[PET-OMat-S (machine-learned potential)] MnCo3 [#221], at the lattice parameters of MnZn3 (remark: without LO-TO splitting): ω_max(Γ) = 218 cm-1
[HSE06@PBE] Na3F2Cl [#12]: calculated Eg = 6.4 eV
[PBE+D3(BJ)] MgCdCl4, freestanding sheet: electron affinity = 3.5 eV
[MACE-MPA-0 (machine-learned potential)] FeVO4 [#63]: volume per atom = 13 Å³ per atom; vs measured: volume = 11.86 Å³/atom (diffraction)
[HSE06@PBE] W2SeTe3, freestanding sheet, +0.75% in-plane uniaxial strain perpendicular to the shortest lattice vector (remark: doubtful): electron affinity = 3.1 eV
[PBE+D3(BJ)] Zn2Ga2Se5 [#164]: mass per unit volume = 6.118 g/cc, avg. NN distance rNN = 2.573 Å, a-axis lattice constant = 3.730 Å, lattice parameter c = 14.98 Å, Se-site bond distance averaged over the first neighbor shell = 2.641 Å
[LDA] BiSbSeTe2 [R3m] (remark: without LO-TO splitting): ω_max(Γ) = 171 cm-1
[GGA-PBEsol] Au2Ga2SeTe3 [#25], at 4.5 GPa: volume per atom = 22 Å³ per atom
[PBE+D3(BJ)] Hg2NBr [R3m], at 8 GPa (remark: without LO-TO splitting): ω_max(Γ) = 476 cm-1
[PBE0@PBE] Al4Te2SeS [#156], under biaxial strain of +1.6% in the (0001) plane, other dimensions fixed: calculated Eg = 2.2 eV
[GGA-PBEsol] HfWCN [#156], uniaxially strained by +1.5% along [0001], zero transverse strain: electronic density of states near the Fermi level (within about 0.2 eV) = 0.391 states/eV per atom, average Fermi velocity = 3.519 10⁵ m/s, E(ε) − E(0) = 5.700 meV per atom, longitudinal stress in uniaxial tension (+) or compression (−) = 11.33 GPa
[MACE-MPA-0 (machine-learned potential)] Cd3HgSTe3 [#44]: speed of sound (shear waves, polycrystal) = 1.481 km/s, Debye temperature from elastic wave velocities = 153.1 K
[GGA-PBE] K4NaCl5 [#166], under biaxial strain of +2.4% in the (0001) plane, other dimensions fixed: E(ε) − E(0) = 3.924 meV per atom, avg. in-plane stress (+ = tension) = 0.842 GPa
[PET-OMAD-S (machine-learned potential)] Hf3WGe3Si5 [#3]: formation energy per atom = -0.5 eV/atom
[TPSS] LaBiFe2O6 [#146] (remark: doubtful: it includes the strain energy of another functional's geometry): formation energy per atom = -1.7 eV/atom
[GW (G0W0 from LDA)] B1 CaS: calculated Eg = 4.2 eV; vs measured: band gap = 4.4 eV (indirect)
[GGA-PBEsol] Fe5Co3PtNi [#38], biaxially strained by +1% in the (001) plane: volume per atom = 11 Å³ per atom
[GGA-PBEsol] Sc2GaAlO6 [R3]: volume per atom = 10 Å³ per atom
[SCAN] CeAuSb2 [#129] (remark: doubtful: it includes the strain energy of another functional's geometry): formation energy per atom = -0.8 eV/atom
[r²SCAN] antifluorite Rb2S [#225], biaxially strained by -3% in the (001) plane: volume per atom = 38 Å³ per atom; vs measured: unstrained Rb2S (Fm-3m): volume = 37.31 Å³/atom (diffraction)
[PET-OMat-S+D3(BJ) (machine-learned potential)] InP [#166]: stiffness matrix element C44 = 26.71 GPa, ν_VRH = 0.284, empirically estimated Vickers hardness = 4.464 GPa, polycrystalline P-wave velocity = 4.559 km/s, speed of sound (shear waves, polycrystal) = 2.505 km/s, Debye temperature from elastic wave velocities = 281.7 K; vs measured: InP (F-43m): Poisson's ratio = 0.36, microindentation hardness = 4.1 GPa, longitudinal speed of sound = 5.13 km/s; InP (zincblende, F-43m): transverse speed of sound = 3.1 km/s (300 K), Debye temperature = 321 K (300 K)
[LAK] Ta2O5 [#59]: calculated minimum direct band gap = 3.500 eV; vs measured: Ta2O5 (Amm2): band gap = 4.0 eV (powder, diffuse reflectance)
[WC] ferroelectric LiNbO3, initial symmetry R3c: calculated minimum direct band gap = 3.494 eV; vs measured: smallest direct gap = 4.12 eV (optical absorption)
[GGA-PBE] Nd3NiGe2 [Pnma]: a-axis lattice constant = 11.80 Å, unit-cell edge length b = 4.285 Å, lattice parameter c = 11.72 Å
[GGA-PBE] Zn2NBr [Pnma], +1.2% biaxial strain in the (100) plane: a-axis lattice constant = 6.219 Å, unit-cell edge length b = 6.245 Å, lattice parameter c = 7.867 Å, mass per unit volume = 4.884 g/cc, avg. NN distance rNN = 2.091 Å, distance from nitrogen to the closest atom in its first coordination shell = 1.898 Å
[r²SCAN] Fe6Co5Ni [#65], biaxially strained by +0.5% in the (001) plane: longest Co–neighbour distance in the first coordination sphere = 2.470 Å, ε⊥ (normal to the (001) plane) = -0.539 %
[PBE0] altaite (PbTe): calculated Eg = 1.7 eV; vs measured: band gap = 0.32 eV (rock salt, 300 K, earlier experiment)
[PET-MAD-S 1.6 (machine-learned potential)] Zr2Ti2NbN5 [#12], under biaxial strain of -3% in the (001) plane, other dimensions fixed: E(ε) − E(0) = 36.91 meV per atom, avg. in-plane stress (+ = tension) = -19.63 GPa
[vdW-DF-cx] SnCdSeTe [#160]: electronic density of states near the Fermi level (within about 0.2 eV) = 0.142 states/eV per atom
[GGA-PBEsol] NbVO5 [Cm], -2.4% biaxial strain in the (001) plane: volume per atom = 13 Å³ per atom
[LDA] V3Te4 [#12]: electronic density of states near the Fermi level (within about 0.2 eV) = 0.759 states/eV per atom, near-EF spin polarization = 10.52 %, highest spin magnetic moment among all atomic sites = 1.746 Bohr magnetons
[GFN1-xTB (tight binding)] SnSi5Ge6 [#6], uniaxially strained by +0.8% along [100] (remark: doubtful: the gap is so narrow that the bands may be inverted): hole conductivity effective mass (directional harmonic mean) = 0.156 m_0